Q: What does r2SCAN give for orthorhombic BaMn2Ni2As3 in Cmc2_1?
A: The magnetic moment is 0.91 μ_B/atom.

Q: What does r²SCAN+U give for triclinic Ca2Co3O8 in P-1 (remark: the magnetic order is undecided)?
A: The magnetic moment is 0.08 μ_B/atom.

Task: estimate the r2SCAN result for trigonal Ni9Sn in P-3m1 (remark: the magnetic order is undecided).
Answer: magnetic moment 0.00 μ_B/atom

Q: What does r2SCAN give for Ag3AsCl6 in P21?
A: The magnetic moment is 0.00 μ_B/atom.

Task: estimate the r2SCAN result for trigonal Ni2ZnAl2 in P-3m1.
Answer: magnetic moment 0.00 μ_B/atom

Q: What does HSE06 give for rhombohedral RbAsF6 in R-3?
A: The magnetic moment is 0.00 μ_B/atom.

Q: What does r2SCAN give for hexagonal KZnSb in P-6m2?
A: The magnetic moment is 0.00 μ_B/atom.

Q: What does r²SCAN+U+rVV10 give for B1 RbF?
A: The magnetic moment is 0.00 μ_B/atom.

Task: estimate the r2SCAN result for cubic CsLiIn2Br6 in F-43m.
Answer: magnetic moment 0.00 μ_B/atom

Task: estimate the r²SCAN+U+rVV10 result for Mn2NCl in P-3m1.
Answer: magnetic moment 0.00 μ_B/atom

Q: What does PBEsol give for monoclinic SnIrS in P2_1/c?
A: The magnetic moment is 0.00 μ_B/atom.

Q: What does r²SCAN+rVV10 give for ikunolite (Bi4S3)?
A: The magnetic moment is 0.00 μ_B/atom.

Q: What does r²SCAN+rVV10 give for rhombohedral Ba3Nb2O8 in R-3?
A: The magnetic moment is 0.00 μ_B/atom.

Task: estimate the r²SCAN+rVV10 result for V4Se8SI4 in P4/nmm.
Answer: magnetic moment 0.00 μ_B/atom

Task: estimate the optB86b-vdW result for orthorhombic KTe2Cl in Cmcm.
Answer: magnetic moment 0.00 μ_B/atom

Q: What does r2SCAN give for cubic MnCoRhSb in F-43m?
A: The magnetic moment is 1.50 μ_B/atom.
In experiments on MnCoRhSb (alloy, F-43m), the saturation moment per atom is 1.375 μB (5 K, SQUID magnetometry).

Task: estimate the PBE result for hexagonal EuPt2In in P6_3/mmc.
Answer: magnetic moment 0.00 μ_B/atom

Q: What does PBE give for orthorhombic Eu2BrCl3 in Pmn2_1?
A: The magnetic moment is 2.33 μ_B/atom.

Q: What does r2SCAN give for RbZnScF6 in Pmma?
A: The magnetic moment is 0.00 μ_B/atom.

Q: What does r2SCAN give for hexagonal Ba2Fe2Al2H13 in P-6?
A: The magnetic moment is 0.00 μ_B/atom.

Q: What does r²SCAN+rVV10 give for hexagonal Ta4C2PS2 in P6_3/mmc?
A: The magnetic moment is 0.00 μ_B/atom.

Task: estimate the r²SCAN+rVV10 result for orthorhombic KHgCl3 in Pnma.
Answer: magnetic moment 0.00 μ_B/atom

Q: What does r2SCAN give for YNiAl3 in Pnma?
A: The magnetic moment is 0.00 μ_B/atom.

Task: estimate the r2SCAN result for ZrIn in P4/mmm.
Answer: magnetic moment 0.00 μ_B/atom

Task: estimate the PBE result for tetragonal Ta2WCu2Si2 in I4/mmm.
Answer: magnetic moment 0.00 μ_B/atom

Task: estimate the r2SCAN result for Sr3Ca2Si5 in Cmcm.
Answer: magnetic moment 0.00 μ_B/atom

Q: What does PBE give for tetragonal BaLa2ZnS5 in I4/mcm?
A: The magnetic moment is 0.00 μ_B/atom.

Q: What does r²SCAN+rVV10 give for orthorhombic TaO2Cl in Cmcm?
A: The magnetic moment is 0.00 μ_B/atom.

Q: What does r2SCAN give for orthorhombic Na4Mn3As2Se2 in Cmm2 (remark: the magnetic order is undecided)?
A: The magnetic moment is 0.45 μ_B/atom.

Task: estimate the r²SCAN+rVV10 result for monoclinic Tl5Cu3Br9 in Cm.
Answer: magnetic moment 0.00 μ_B/atom

Q: What does r2SCAN give for TlTcO4 in I41/amd?
A: The magnetic moment is 0.00 μ_B/atom.

Task: estimate the r2SCAN result for triclinic CsK2As7 in P-1.
Answer: magnetic moment 0.00 μ_B/atom